With r2SCAN+rVV10, we obtain for Tl$_{2}$SeO$_{3}$ (thallium selenite) (C2/m) a magnetic moment per atom of 0.00 Bohr magnetons per atom.
Calculations on AgCa$_{2}$SbSe$_{4}$ (Cmmm) with r2SCAN+rVV10 yield a magnetic moment per atom of 0.00 Bohr magnetons per atom.
With r2SCAN+U, we obtain for Cu$_{2}$Mn$_{3}$O$_{8}$ (R3m) a largest atom-resolved magnetic moment of 2.72 Bohr magnetons, a magnetisation μ$_{0M}$ of 0.59 T and a min(E$_{non}$-FM) − E$_{FM}$ of 21 meV per magnetic atom.
Calculations on BaMnO2 (I-42d) with r2SCAN yield a largest atom-resolved magnetic moment of 3.85 Bohr magnetons, a magnetisation μ$_{0M}$ of 0.00 T and a min(E$_{non}$-FM) − E$_{FM}$ of -104 meV per magnetic atom.
With r2SCAN, we obtain for MgBe$_{2}$Se$_{3}$ (C2) a density of 3.88 g/cm^3, an energy relative to competing phases of 53 meV/atom and a cohesive energy E$_{c}$ of 3.88 eV atom⁻¹.
Calculations on CaBi$_{2}$Te$_{2}$S$_{2}$ (R$\bar{3}$m) with HSE06 with spin-orbit coupling yield a theoretical electronic band gap of 0.32 eV.
With r2SCAN, we obtain for SrNi$_{3}$O$_{6}$ (C2/m) a formation enthalpy of -1.51 eV atom⁻¹.
Calculations on PmPd$_{6}$Bi (Fm$\bar{3}$m) with PBEsol yield a formation enthalpy of -0.50 eV atom⁻¹.
Calculations on Ag$_{3}$Ni$_{2}$F$_{7}$ (Amm2) (start: HSE06) with spin-polarised G0W0@HSE06 (with PBE+U's spin-orbit coupling added) yield an E$_{g}$ (HSE06+G0W0+SOC) of 4.60 eV, a conduction-band-edge exchange splitting ΔE$_{ex}$ (G₀W₀/HSE06 + SOC) of 0.00 eV and a HSE06+G0W0+SOC energy of the lowest empty d level relative to the conduction band minimum of 2.78 eV.
With PBE, we obtain for LaPdBi (F$\bar{4}$3m) a magnetic moment per atom of 0.00 Bohr magnetons per atom.
With r2SCAN+rVV10, we obtain for KF·2H$_{2}$O (P4mm) a formation enthalpy of -1.53 eV atom⁻¹. Experimentally, KF(H2O)2 (orthorhombic, Pmc21) has a formation enthalpy of -1159 kJ/mol, or -1.502 eV/atom (298 K).
With r2SCAN, we obtain for CaIrSi$_{3}$ (I4mm) a theoretical electronic band gap of 0.00 eV. Measurements on CaIrSi3 (I4mm) find a band gap of 0 eV (a metal, no gap).
With r2SCAN, we obtain for CaAuAl$_{3}$ (I4mm) a formation enthalpy of -0.54 eV atom⁻¹.
With r2SCAN+U, we obtain for NaCo3F8 (P-1) a largest atom-resolved magnetic moment of 3.11 Bohr magnetons, a magnetisation μ$_{0M}$ of 0.32 T and a min(E$_{non}$-FM) − E$_{FM}$ of -30.7 meV per magnetic atom.
Calculations on LiTi2Ni3Sb3 (Imm2) (no spin) with PBE yield a formation enthalpy of -0.61 eV atom⁻¹.
Calculations on CeRu3Al2 (P-3m1, no. 164) with r2SCAN yield a theoretical electronic band gap of 0.00 eV.
With r2SCAN+U, we obtain for Ra2NdFeO5 (P21/c) an O$_{2}$ release energy of 7.07 eV per molecule and a mass loss as O$_{2}$ in the first decomposition step of 3.3 %.
With r2SCAN+U, we obtain for TiVO$_{4}$ (Cmmm) a volume of 10.2 A^3/atom.
With HSEsol, we obtain for CdAl2Se4 (Amm2) a formation enthalpy of -0.89 eV atom⁻¹.
With r2SCAN, we obtain for BeNiF$_{5}$ (P4/n) a magnetic moment per atom of 0.00 Bohr magnetons per atom.
Calculations on ordered Ba$_{0.5}$Sr$_{0.5}$MnO$_{3}$ (Fm$\bar{3}$m) with r2SCAN yield a largest atom-resolved magnetic moment of 2.36 Bohr magnetons, a magnetisation μ$_{0M}$ of 0.00 T and a min(E$_{non}$-FM) − E$_{FM}$ of -41 meV per magnetic atom.
With r2SCAN+rVV10, we obtain for CsNi2AuSe4 (Cmmm) a magnetic moment per atom of 0.00 Bohr magnetons per atom.
Calculations on Ba$_{2}$TcO$_{3}$(OH)$_{2}$ (P2/m) with r2SCAN yield a volume of 13.4 A^3/atom.
Calculations on Gd$_{2}$SiS (I4$_{1}$/amd) with r2SCAN yield a density of 6.49 g/cm^3, an energy relative to competing phases of 36 meV/atom, a cohesive energy E$_{c}$ of 5.47 eV atom⁻¹ and a density of states at the Fermi energy of 0.18 per eV per atom.